* NiAs-type PtSn (P63/mmc), (11-20) in-plane biaxial strain of +1.6%: GGA-PBEsol volume 20.3 Å³ per atom; vs measured: unstrained PtSn (P63/mmc): volume 19.78 Å³/atom (diffraction)
* orthorhombic tin monosulfide (SnS) (Cmc21): rev-vdW-DF2 volume 24.6 Å³ per atom; vs measured: SnS (Pnma): volume 24.19 Å³/atom (diffraction)
* tetragonal magnesium copper cadmium selenide (MgCuCd2Se4) (I-42m): BEEF-vdW volume 27.4 Å³ per atom
* trigonal ordered Mg1.5Hg0.5PbS3 (P3m1): r2SCAN+rVV10 volume 26.6 Å³ per atom
* cubic intermetallic CrIr3 (Pm-3m): r²SCAN volume 13.8 Å³ per atom
* rhombohedral calcium cadmium oxide (CaCdO2) (R-3m): LDA volume 12.7 Å³ per atom
* Hf2TaVC4 (Cmmm): PET-OMat-S (machine-learned potential) volume 11.4 Å³ per atom
* orthorhombic lithium selenide (LiSe) (Immm): BLYP volume 21.3 Å³ per atom